{"compound": "SnSe2", "space_group": "P-3m1", "system": "on the lattice of SnS2", "method": "PBE+D3(BJ)", "mean distance to the nearest neighbour [Å]": 2.674, "mean distance from the Se site to its 3 nearest neighbours [Å]": 2.674}
{"compound": "nickeline (NiAs)", "space_group": "P63/mmc", "system": "+2% biaxial strain in the (0001) plane", "method": "revPBE", "volume [Å³ per atom]": 15.4, "expt.": "unstrained NiAs (P63/mmc): volume 14.07 Å³/atom (diffraction)"}
{"compound": "chalcopyrite AgInTe2", "method": "PET-OMAD-S (machine-learned potential)", "remark": "without LO-TO splitting", "top optical phonon [cm⁻¹]": 166, "expt.": "highest zone-centre phonon 168 cm⁻¹ (far-infrared reflectivity)"}
{"compound": "fluorite CdF2", "method": "HSE06@PBE", "calculated band gap [eV]": 5.10, "expt.": "band gap 7.8 eV (an indirect gap, at an unstated temperature)"}
{"compound": "TaRhCoAl", "space_group": "P4mm", "method": "r2SCAN meta-GGA", "resistivity at 300 K [μΩ cm]": 17.7}
{"compound": "Cu3AlGa2O6", "space_group": "C2/m", "method": "DFT (PBEsol)", "mean distance from Ga to its 6 nearest neighbours [Å]": 1.990, "mean distance from Al to its 6 nearest neighbours [Å]": 1.917}
{"compound": "rhombohedral GeTe", "system": "+2.4% biaxial strain in the (0001) plane, other dimensions held", "method": "DFT (PBEsol)", "energy relative to the unstrained cell [meV/atom]": 11.19, "mean in-plane stress, positive in tension [GPa]": 2.675}
{"compound": "InAl2PAs2", "space_group": "I-4m2", "method": "GFN1-xTB (tight binding)", "bulk modulus [GPa]": 65}
{"compound": "Ru3Al", "space_group": "Fm-3m", "system": "on the lattice of Cu3Al", "method": "DFT (PBE)", "density of states within about 0.2 eV of the Fermi level [states/eV per atom]": 0.959, "mean Fermi velocity [10⁵ m/s]": 2.190, "spin polarisation near the Fermi level [%]": 0.68, "largest spin moment on one atom [μB]": 0.610}
{"compound": "LuRu2Sn", "space_group": "Fm-3m", "method": "PET-OMAD-S (machine-learned potential)", "longitudinal speed of sound in a polycrystal [km/s]": 4.646, "transverse speed of sound in a polycrystal [km/s]": 2.508, "elastic Debye temperature [K]": 325.3}
{"compound": "PtAl3", "space_group": "P-6m2", "method": "vdW-DF2", "volume [Å³ per atom]": 17.5}
{"compound": "MgHgS2", "space_group": "P-4m2", "method": "MS2", "energy of formation [eV per atom]": -0.88}
{"compound": "Ba2LaTaO6", "space_group": "R-3", "method": "DFT (PBEsol)", "lowest optical phonon at the zone centre (negative if imaginary) [cm⁻¹]": 33.08}
{"compound": "ZnSe", "space_group": "P63/mmc", "method": "DFT (PBEsol)", "volume [Å³ per atom]": 18.5, "expt.": "ZnSe (F-43m): volume 22.76 Å³/atom (diffraction)"}
{"compound": "tetragonal HfH2", "system": "-0.8% biaxial strain in the (001) plane", "method": "RPBE", "calculated band gap [eV]": 0.00}
{"compound": "rock-salt LiBr", "system": "at 15 GPa", "method": "DFT-LDA", "calculated band gap [eV]": 5.47, "expt.": "LiBr (NaCl structure, Fm-3m) at ambient pressure: band gap 7.6 eV"}
{"compound": "rock-salt SrSe", "space_group": "Fm-3m", "system": "-1.6% uniaxial strain along [110]", "method": "DFT (PBE)", "hole mass (harmonic mean over directions) [m_e]": 0.418}
{"compound": "GaAlN2", "space_group": "R-3m", "method": "DFT-LDA", "elastic constant C33 [GPa]": 624.7, "elastic constant C44 [GPa]": 158.4, "Poisson's ratio (Hill average)": 0.208, "longitudinal speed of sound in a polycrystal [km/s]": 9.268, "transverse speed of sound in a polycrystal [km/s]": 5.629, "elastic Debye temperature [K]": 904.3}
{"compound": "Y3Cu2Au", "space_group": "P-3m1", "method": "DFT (PBE)", "density of states within about 0.4 eV of the Fermi level [states/eV per atom]": 0.707, "energy of mixing from YCu and YAu in the Pm-3m structure [meV/atom]": 0.509}
{"compound": "Ca2Si", "space_group": "Fm-3m", "method": "PET-OMAD-S (machine-learned potential)", "remark": "without LO-TO splitting", "top optical phonon [cm⁻¹]": 222}
{"compound": "InAl2AsSb2", "space_group": "I-4m2", "method": "PW91", "volume [Å³ per atom]": 29.4}
{"compound": "ZnGeN2", "space_group": "R-3m", "system": "-3.6% biaxial strain in the (0001) plane, other dimensions held", "method": "PBE0@PBE", "calculated smallest direct gap [eV]": 3.379, "expt.": "unstrained ZnGeN2 (orthorhombic, Pna21): band gap 3.3 eV"}
{"compound": "D022 TaAl3", "space_group": "I4/mmm", "system": "-2.4% biaxial strain in the (110) plane", "method": "PET-OMAD-S (machine-learned potential)", "volume [Å³ per atom]": 15.0, "expt.": "unstrained TaAl3 (I4/mmm): volume 15.75 Å³/atom (293 K, diffraction)"}
{"compound": "zinc-blende GaP", "system": "at 0.5 GPa", "method": "MS2", "hole mass (harmonic mean over directions) [m_e]": 0.234, "expt.": "GaP (sphalerite, F-43m) at ambient pressure: hole mass 0.67 m_e"}
{"compound": "rutile RuO2", "system": "+3% biaxial strain in the (001) plane, other dimensions held", "method": "DFT (PBEsol)", "density of states within about 0.2 eV of the Fermi level [states/eV per atom]": 0.658, "Drude plasma energy (mean over directions) [eV]": 3.489, "Drude plasma energy (in the basal plane) [eV]": 3.473, "Drude plasma energy (along c) [eV]": 3.522, "resistivity times mean free path, ρλ (mean over directions) [10⁻¹⁶ Ω m²]": 11.85, "resistivity times mean free path, ρλ (in the basal plane) [10⁻¹⁶ Ω m²]": 12.21, "expt.": "RuO2 (P42/mnm): plasma energy 3.16 eV (in the basal plane, for light polarised along a, at 10 K and at room temperature, from optical reflectivity, on a single crystal); unstrained RuO2 (P42/mnm): plasma energy 5.22 eV (Drude term of Drude-Lorentz fit, bulk)"}
{"compound": "LiBGeO4", "space_group": "I-4", "system": "+0.8% biaxial strain in the (001) plane", "method": "DFT (PBEsol)", "lowest optical phonon at the zone centre (negative if imaginary) [cm⁻¹]": 230.7, "mean lattice thermal conductivity at 300 K [W/(m K)]": 17.89, "lattice thermal conductivity across the c axis at 300 K [W/(m K)]": 18.55, "lattice thermal conductivity along the c axis at 300 K [W/(m K)]": 16.59, "mean lattice thermal conductivity at 300 K with a single isotope of each element [W/(m K)]": 18.56}
{"compound": "cubic perovskite CsCdF3", "space_group": "Pm-3m", "method": "SCAN", "calculated smallest direct gap [eV]": 5.293}
{"compound": "Ca2PI", "space_group": "R-3m", "method": "r²SCAN+D4", "volume [Å³ per atom]": 29.5, "expt.": "volume 29.75 Å³/atom (diffraction)"}
{"compound": "wurtzite ZnS", "space_group": "P63mc", "system": "+1.5% biaxial strain in the (0001) plane, other dimensions held", "method": "PBE0@PBE", "calculated smallest direct gap [eV]": 4.104, "expt.": "unstrained ZnS (2H, P63mc): band gap 3.91 eV (2 K, gap at Gamma)"}
{"compound": "Ru5Pt", "space_group": "R32", "method": "SevenNet-l3i5 (machine-learned potential)", "elastic constant C44 [GPa]": 74.43, "Poisson's ratio (Hill average)": 0.385, "longitudinal speed of sound in a polycrystal [km/s]": 5.300, "transverse speed of sound in a polycrystal [km/s]": 2.293, "elastic Debye temperature [K]": 318.3}
{"compound": "Sr4SO3", "space_group": "Pm-3m", "method": "DFT (PBEsol)", "volume [Å³ per atom]": 19.8}
{"compound": "α-LiAlO2", "space_group": "R-3m", "method": "DFT-LDA", "volume [Å³ per atom]": 7.8, "expt.": "LiAlO2 (P41212): volume 10.43 Å³/atom (345 K, diffraction)"}